Calculated properties

Sc3NiZn2 (P4/mmm), (110) surface, 9.1 Å film; SG4; density of states within about 0.2 eV of the Fermi level: 0.895 states/eV per atom
trigonal NbWS₃Se (P3m1), neutral selenium-site vacancy (V_Se) (site 1 of 2), 48-atom supercell, elemental reference states; rVV10; formation energy: 2.92 eV
orthorhombic Sr₂OTe (Cmcm), (110) face, 8.1 Å thick; MS-B86bl (remark: doubtful: it includes the strain energy of another functional's geometry); surface energy: 0.52 J/m2
YZnSbO (P4/nmm), (100) surface, 8.1 Å film; BEEF-vdW; electron affinity: 2.93 eV
trigonal Pd₂Ga₂Al (P3̄m1); r²SCAN+rVV10; formation energy: -0.63 eV/atom
monoclinic Zr₅N₅O₂ (C2/m), neutral oxygen-site vacancy (V_O), 36-atom supercell, elemental reference states; PBEsol; formation energy: 5.93 eV
monoclinic barium indate (C2/m); r2SCAN; calculated band gap: 2.29 eV; vs observed: Ba2In2O5 (Ima2): optical gap 2.94 eV (at an unstated temperature, by diffuse reflectance spectroscopy, on a polycrystal)
tetragonal TaRuPd₂ (P4/mmm), niobium-for-tantalum substitution (Nb_Ta), 1 out of 8; HSE06 (remark: doubtful: it includes the strain energy of another functional's geometry); substitution energy: 0.31 eV